crystal & space group & system & functional & remark & result & expt. \\
\hline
VZn5Ag2 & I4/mmm & - & GGA-PBEsol & - & lowest q = 0 optical phonon frequency ν$_{opt}$ (minus sign if imaginary) 85.04 cm^-1 & - \\
intermetallic HfPdCuIn & F$\bar{4}$3m & - & PET-OMat-S (machine-learned potential) & without LO-TO splitting & highest optical phonon frequency at Γ 153 cm^-1 & - \\
intermetallic ScZnAlSn & Pmmm & - & HSE12s & - & polycrystalline shear wave velocity 2.726 km s⁻¹; Debye temperature derived from elastic moduli 338.6 K & - \\
arsenic & P4$_2$/mnm & - & CHGNet 0.3.0+D3(BJ) (machine-learned potential) & - & cell volume per atom 21.0 A^3/atom & As (R-3m): volume = 21.30 Å³/atom (4 K, diffraction) \\
Ba$_2$SrRu$_3$O$_9$ (barium strontium ruthenium oxide) & R$\bar{3}$m & under 6 GPa & r²SCAN & - & density of states within about 0.4 eV of the Fermi energy 0.574 states/eV per atom & - \\
SiO2 & I41/amd & started as anatase & SCAN+rVV10 & - & cell volume per atom 8.5 A^3/atom & SiO2 (P3221): volume = 12.56 Å³/atom (298 K, diffraction) \\
BeMg$_3$S$_4$ (beryllium magnesium sulfide) & P$\bar{4}$3m & - & PET-MAD-S 1.6 (machine-learned potential) & - & cell volume per atom 20.4 A^3/atom & - \\
intermetallic Pt$_4$CoCuAl$_6$ & I4/mmm & (001) biaxial strain, ε = +0.5% & r²SCAN & - & density of states within about 0.4 eV of the Fermi energy 0.340 states/eV per atom; ΔE vs. the undeformed cell 0.248 meV per atom; mean in-plane stress (negative in compression) 0.712 GPa & - \\
Zr$_3$PtS$_6$Se$_2$ & P3m1 & (0001) biaxial strain, ε = -3% & rev-vdW-DF2 & - & cell volume per atom 21.7 A^3/atom & - \\
FePdSb (iron palladium antimonide) & P4/nmm & AFM ↑↑↓↓ & r²SCAN & doubtful & energy difference E − E(ferromagnetic start) 125.3 meV per Fe atom & - \\
Sn4SSeTe2 & Cmmm & at 2 GPa & r²SCAN & - & a 8.628 angstrom; lattice constant b 12.18 angstrom; unit-cell parameter c 4.299 angstrom; mass density 6.184 g cm⁻³; average nearest-neighbor distance ⟨d$_{NN}$⟩ 3.011 angstrom; shortest Sn–neighbor distance in the first coordination shell 2.964 angstrom & - \\
Ba$_2$CdSeO$_6$ & Fm$\bar{3}$m & - & BEEF-vdW & - & cell volume per atom 14.3 A^3/atom & - \\